First-principles data

HISS run on tetragonal strontium palladium ruthenium germanide SrPdRuGe2 [I-4m2] finished: volume per atom = 19.0 Å³ per atom
DFT-PBEsol run on rhombohedral Pd2CuSn4 intermetallic [R-3m], +1.6% (10-10) biaxial strain finished: volume per atom = 20.7 Å³ per atom
DFT-r2SCAN run on cubic gallium aluminum nitride Ga3AlN4 [P-43m], +1.6% (001) biaxial strain finished: volume per atom = 11.3 Å³ per atom
HSE06+D3(BJ) run on triclinic MgBiSbF12 [P1] finished: volume per atom = 13.7 Å³ per atom
DFT-PBEsol run on trigonal strontium magnesium phosphide SrMg2P2 [P-3m1] finished: volume per atom = 22.8 Å³ per atom
r2SCAN+SOC run on zircon-type LuPO4 [I41/amd], at 6 GPa finished: volume per atom = 11.1 Å³ per atom [experiment: LuPO4 (I41/amd) at ambient pressure: volume = 11.40 Å³/atom (diffraction)]
DFT-r2SCAN run on TiTa2Nb3 [P4/mmm], +1.5% uniaxial strain along [110] finished: volume per atom = 17.9 Å³ per atom
PET-MAD-S 1.6 (machine-learned potential) run on tetragonal palladium zinc selenide Pd5ZnSe [P4/mmm] finished: volume per atom = 15.7 Å³ per atom
DFT (LDA) run on monoclinic sodium gold copper selenide Na2AuCuSe2 [C2/m] finished: volume per atom = 23.7 Å³ per atom
PET-OMat-S (machine-learned potential) run on orthorhombic Ga3AlPAs3 [Pmm2], -0.75% strain applied along the [010] axis finished: volume per atom = 22.9 Å³ per atom
DFT-PBEsol run on Sn4GeS5 [I4] finished: volume per atom = 23.0 Å³ per atom
PET-OMAD-S (machine-learned potential) run on rhombohedral HgZn5S4Te2 [R3] finished: volume per atom = 22.9 Å³ per atom
DFT-PBEsol run on triclinic indium aluminum gallium selenide In2AlGaSe4 [P1], +1.6% (001) biaxial strain finished: volume per atom = 26.3 Å³ per atom
r2SCAN+rVV10 run on orthorhombic ScZr4Tl intermetallic [Cmmm] finished: volume per atom = 22.8 Å³ per atom
DFT-HSE06 run on monoclinic CuNiGe3O8 [Cm], -0.75% (100) biaxial strain finished: volume per atom = 10.2 Å³ per atom
MACE-MPA-0 (machine-learned potential) run on rock-salt SnTe [Fm-3m] finished: volume per atom = 32.7 Å³ per atom [experiment: volume = 31.55 Å³/atom (diffraction)]
DFT-PBEsol run on orthorhombic magnesium cadmium telluride Mg2Cd5Te7 [Imm2] finished: volume per atom = 33.9 Å³ per atom
PET-MAD-S 1.6 (machine-learned potential) run on tetragonal TaVPd2 intermetallic [P4mm] finished: volume per atom = 15.3 Å³ per atom
DFT-r2SCAN run on ZrSe [P63/mmc] finished: volume per atom = 20.0 Å³ per atom
r2SCAN-L run on LaNi2B2C [I4/mmm] finished: volume per atom = 11.7 Å³ per atom
DFT (LDA) run on cubic hafnium ruthenium boride HfRu3B [Pm-3m] finished: volume per atom = 13.3 Å³ per atom
PET-OMAD-S (machine-learned potential) run on orthorhombic cesium palladium sulfide Cs2PdS2 [Immm] finished: volume per atom = 27.9 Å³ per atom
DFT-PBEsol run on ScNbMoGa [P4mm], -0.5% biaxial strain in the (110) plane finished: volume per atom = 17.0 Å³ per atom
vdW-DF2 run on cubic sodium tantalum niobium oxide Na4Ta3NbO12 [Im-3m] finished: volume per atom = 13.0 Å³ per atom
DFT (LDA) run on tetragonal strontium lead sulfide Sr4PbS5 [I4/mmm] finished: volume per atom = 25.5 Å³ per atom
DFT (LDA) run on tetragonal titanium zinc germanide Ti2ZnGe [P4/mmm] finished: volume per atom = 14.5 Å³ per atom
DFT-HSE06 run on BaPtSn3 [I4mm] finished: volume per atom = 26.9 Å³ per atom
DFT-r2SCAN run on SrPtPdGa2 [I-4m2] finished: volume per atom = 20.0 Å³ per atom
r2SCAN-L run on cubic AgTeF6 [Fm-3m] finished: volume per atom = 19.8 Å³ per atom
PET-OMat-S (machine-learned potential) run on hexagonal Ti2Sn intermetallic [P6_3/mmc], -3% (0001) biaxial strain finished: volume per atom = 17.5 Å³ per atom [experiment: unstrained Ti2Sn (P63/mmc): volume = 17.81 Å³/atom (diffraction)]
DFT-r2SCAN run on rhombohedral magnesium zinc oxide Mg3Zn2O5 [R-3m], -1.6% (0001) biaxial strain finished: volume per atom = 9.2 Å³ per atom
DFT-r2SCAN run on monoclinic lanthanum yttrium iron silicide LaY2Fe3Si6 [C2/m] finished: volume per atom = 16.9 Å³ per atom